In experiments on LiAuI4 (P21/c), the volume is 33.09 Å³/atom (diffraction).
Q: What does r2SCAN+rVV10 give for lithium gold iodide (LiAuI$_{4}$) [P$\bar{1}$, #2]?
A: The average volume per atom is 34.2 Å³/atom.

Experimentally, NbS2 (phase not stated) has a formation enthalpy of -356 kJ/mol, or -1.23 eV/atom (298.15 K).
Q: What does r2SCAN meta-GGA give for 2H-NbS2 [P63/mmc]?
A: The E$_{form}$ is -1.21 eV atom⁻¹.

Task: estimate the r2SCAN+rVV10 result for sodium gold arsenide (Na$_{2}$AuAs) [Cmcm, #63].
Answer: theoretical density 6.01 g/cm³, ΔE vs. competing phases -76 meV atom⁻¹ and E$_{coh}$ 2.84 eV atom⁻¹

Q: What does r2SCAN+rVV10 give for rubidium beryllium hafnium oxide (Rb$_{2}$BeHfO$_{4}$) [I$\bar{4}$, #82]?
A: The calculated VBM–CBM gap is 4.32 eV.

Q: What does r2SCAN+rVV10 give for Sr$_{2}$NF [R$\bar{3}$m, #166]?
A: The theoretical density is 4.67 g/cm³, the ΔE vs. competing phases is -67 meV atom⁻¹ and the E$_{coh}$ is 4.52 eV atom⁻¹.

Task: estimate the HSE06 hybrid DFT result for BaSrCrF6 [Pmmm].
Answer: calculated E$_{g}$^dir 4.04 eV and theoretical density 3.43 g/cm³

Q: What does r2SCAN meta-GGA give for europium rhenium boride (EuRe$_{2}$B$_{6}$) [Immm, #71]?
A: The theoretical density is 10.65 g/cm³, the ΔE vs. competing phases is 55 meV atom⁻¹, the E$_{coh}$ is 6.45 eV atom⁻¹ and the Fermi-level density of states is 0.39 per eV per atom.

Q: What does r2SCAN meta-GGA give for cadmium sulfide (CdS$_{2}$) [Pnnm, #58]?
A: The theoretical density is 4.48 g/cm³ and the E$_{coh}$ is 2.78 eV atom⁻¹.

Q: What does r2SCAN, by a search for non-collinear orders give for thallium iron selenide (TlFeSe$_{2}$) [P3m1, #156]?
A: The total magnetization from a noncollinear calculation is 0.00 μB per formula unit.

As measured, LiMnPO4 (olivine, Pnma) has an ordered moment of 5.2 μB (for Mn, neutron diffraction).
Task: estimate the r2SCAN+U result for LiMnPO4 [Pc].
Answer: largest site-resolved magnetic moment 4.12 μB, magnetization 0.00 T and energy of the lowest non-ferromagnetic order relative to the ferromagnetic state -3 meV per magnetic atom

Task: estimate the r2SCAN meta-GGA result for NaSbN$_{2}$ [I$\bar{4}$2d, #122].
Answer: average volume per atom 15.4 Å³/atom

Task: estimate the r2SCAN+U+rVV10 result for Cs2VBr6 [I4/mmm] (remark: the magnetic order is undecided).
Answer: largest site-resolved magnetic moment 1.08 μB, magnetization 0.04 T and energy of the lowest non-ferromagnetic order relative to the ferromagnetic state 0.0 meV per magnetic atom

Q: What does r2SCAN meta-GGA give for lithium manganese chromium oxide (Li$_{2}$MnCrO$_{4}$) [C2/c, #15]?
A: The largest site-resolved magnetic moment is 3.22 μB, the magnetization is 0.00 T and the energy of the lowest non-ferromagnetic order relative to the ferromagnetic state is -69 meV per magnetic atom.

Task: estimate the r2SCAN meta-GGA result for niobium chromium germanide (NbCrGe) [P$\bar{6}$2m, #189] (spin polarisation off).
Answer: compression modulus 211 GPa

Q: What does PBEsol+DMFT at 600 K with a fixed double counting give for niobium manganese carbide (Nb$_{3}$Mn$_{3}$C) [I4$_{1}$md, #109] (double counting: fixed, kelvin: 600)?
A: The magnetic-ion PDOS normalized to the total DOS at the poorer DMFT gap edge (0 when the gap is absent or determined by a wide band) is 0.0 %.

Q: What does r2SCAN meta-GGA give for K2NaAlH5 [C2]?
A: The average volume per atom is 14.8 Å³/atom.